formula & symmetry & case & method & volume [Å³/atom] & observed \\
\hline
Ni$_2$MnO$_5$B & P2$_1$/m, no. 11 & - & r2SCAN+U & 9 & - \\
NbRbCs$_2$Se$_4$ & P2$_1$/c, no. 14 & - & HSEsol & 37 & - \\
WNbAl$_2$O$_4$Cl$_8$ & C2/m, no. 12 & - & r2SCAN+U+rVV10 & 19 & - \\
SnSr$_3$OSe$_4$ & Pmc2$_1$, no. 26 & - & r2SCAN meta-GGA & 27 & - \\
AlPO$_4$ & P4$_2$/mmc, no. 131 & - & r2SCAN meta-GGA & 18 & AlPO4 (P3121): volume 12.89 Å³/atom (diffraction) \\
L12 Zn$_3$Ti & - & - & r2SCAN meta-GGA & 15 & volume 15.20 Å³/atom (diffraction) \\
MoS & Pm, no. 6 & - & r2SCAN+rVV10 & 17 & - \\
Sn$_3$MoAs$_6$ & P2$_1$, no. 4 & spin-unpolarized & r2SCAN+rVV10 & 22 & - \\
Sn$_2$GeO$_4$ & P2$_1$, no. 4 & - & r2SCAN+rVV10 & 15 & - \\
InMoO & P-3m1 & - & r2SCAN meta-GGA & 16 & - \\
V$_3$Te & Pm$\bar{3}$n, no. 223 & - & r2SCAN meta-GGA & 15 & - \\
Ta$_5$C$_3$ & C2/m, no. 12 & - & r2SCAN meta-GGA & 13 & - \\
Bi$_2$SnBe & P3m1, no. 156 & - & r2SCAN+rVV10 & 28 & - \\
HgAs$_2$S$_4$ & P1, no. 1 & - & r2SCAN meta-GGA & 26 & - \\
ZnMn$_3$ & P4/mmm, no. 123 & - & r2SCAN meta-GGA & 15 & - \\
Mg$_2$ScSi$_2$ & P4/mmm, no. 123 & - & r2SCAN meta-GGA & 19 & - \\
Cd$_2$CuO$_3$ & Immm, no. 71 & - & r2SCAN+U & 12 & - \\
MoYSbO$_7$ & P2$_1$/c, no. 14 & - & r2SCAN+rVV10 & 13 & - \\
WRuO$_6$ & P2$_1$/c, no. 14 & - & r2SCAN+rVV10 & 12 & - \\
Be$_7$Si$_2$O$_{11}$ & Pna2$_1$, no. 33 & - & r2SCAN meta-GGA & 8 & - \\
NpPd2Sb & Pnma & - & r2SCAN+rVV10 & 20 & - \\
Mo$_2$O$_3$ & R$\bar{3}$c, no. 167 & - & r2SCAN meta-GGA & 10 & - \\
Cu$_2$P & Fm$\bar{3}$m, no. 225 & - & r2SCAN+rVV10 & 13 & - \\
La$_5$As$_4$H & I4/m, no. 87 & - & r2SCAN meta-GGA & 28 & - \\